Calculated properties

GGA-PBEsol run on Cu5Zn2Al in I4/mmm finished: mean density of states in a window of roughly ±0.2 eV centred on E_F = 0.270 states/eV per atom
BEEF-vdW run on C12H12Cl4CuN2 in P-1, #2 finished: cell volume per atom = 12.8 A^3/atom [experiment: volume 11.58 Å³/atom (273 K, diffraction)]
MACE-MPA-0+D3(BJ) (machine-learned potential) run on LiSbS2 in Pnma finished: VRH shear modulus G = 12.94 GPa, VRH Young's modulus = 34.88 GPa, isotropic Poisson ratio (VRH) = 0.348, polycrystalline longitudinal sound velocity = 3.844 km/s, transverse sound velocity v_t of the polycrystalline aggregate = 1.858 km/s, Debye temperature Θ_D from the average sound velocity = 224.1 K
HSE run on Zr3CuP in Cmcm, #63 finished: cell volume per atom = 19.6 A^3/atom
DD-RSH-CAM run on C5H5FIN in P21/m, at 4.5 GPa finished: calculated bandgap energy = 3.82 eV
PET-OMat-S (machine-learned potential) run on Rh3Ni5 in I-4m2, #119 finished: softest optical mode frequency at q = 0 (negative if unstable) = 124.1 cm^-1
HSE run on W4PtGaS8 in F-43m, #216 (remark: without LO-TO splitting) finished: top zone-centre optical mode = 623 cm^-1
r²SCAN run on Ca2CuGe2 in C2/m, #12, uniaxial strain ∥ [100]: +1%, transverse dimensions constant finished: mean density of states in a window of roughly ±0.2 eV centred on E_F = 0.303 states/eV per atom, elastic strain energy = 0.550 meV atom⁻¹, stress along the uniaxial loading direction (positive for tension) = 1.062 GPa
PET-OMAD-S (machine-learned potential) run on ordered MgS0.25Se0.75 in Amm2, #38, (001)-plane biaxial strain: +3.6%, cell clamped out of plane finished: elastic strain energy = 19.01 meV atom⁻¹, average in-plane stress (tensile positive) = 3.133 GPa
HSE run on VPd6Au2 in C2/m, +1.5% shear strain between [001] and [010] finished: calculated bandgap energy = 0.00 eV
CAM-B3LYP run on TiGeO4 in I-4, #82, in the SiGeO4 lattice finished: calculated bandgap energy = 9.43 eV
r²SCAN+D3(BJ) run on AgCuBi2O2S2 in P-4m2, #115 finished: calculated bandgap energy = 0.84 eV
r²SCAN+rVV10+SOC run on C12H36Cl12O6S6Tc3 in P-1, #2 finished: magnetic moment = 0.12 Bohr magnetons per atom
GFN1-xTB (tight binding) run on ordered Si0.5Ge0.5 in P-6m2, #187, +1.5% isotropic strain within the (10-10) plane finished: calculated bandgap energy = 0.00 eV [experiment: Si0.5Ge0.5 (alloy, amorphous): optical gap 1.45 eV (film, hydrogenated a-Si,Ge:H, about 50 at.% Ge, glow discharge, Tauc plot)]
PET-OMat-S (machine-learned potential) run on Fe7Cr6 in R-3m, #166 finished: enthalpy of formation = 0.12 eV atom⁻¹
HSE12+SOC run on CoNiGeSi3 in R3m, #160 finished: cell volume per atom = 12.9 A^3/atom
RPA@r²SCAN run on TiNiCu2 in F-43m, #216 finished: enthalpy of formation = -0.15 eV atom⁻¹
PET-OMat-S (machine-learned potential) run on BaNi2O3 in Cmmm, #65 (remark: doubtful: it relaxed to a cell whose proportions differ from the given one's by over 8%) finished: softest optical mode frequency at q = 0 (negative if unstable) = 88.89 cm^-1
M06-HF run on Pb2Zn3S5 in R3m, #160, external pressure of 6 GPa finished: calculated minimum direct band gap = 6.207 eV
GGA-PBEsol run on Cs4Ca4AsPSb2 in Aem2 (remark: doubtful: two programs disagree under PBEsol) finished: m_e* = 0.31 m0
GGA-PBEsol run on Zr3Ni4Ge2Si2 in Immm, +2% biaxial strain in the (010) plane finished: mean density of states in a window of roughly ±0.4 eV centred on E_F = 0.426 states/eV per atom, elastic strain energy = 11.89 meV atom⁻¹, average in-plane stress (tensile positive) = 6.301 GPa
PET-OMAD-S (machine-learned potential) run on Sb2Ga2P3As in P3m1, #156 finished: cell volume per atom = 25.5 A^3/atom
r²SCAN0 run on FeGe2C6P6 in P-3, #147, in the FePb2C6P6 lattice finished: calculated bandgap energy = 2.11 eV
rMS-RPBEl run on 1T-tantalum disulfide in P-3m1, #164 finished: mean density of states in a window of roughly ±0.2 eV centred on E_F = 0.503 states/eV per atom, Fermi velocity averaged over the Fermi surface = 5.288 10⁵ m/s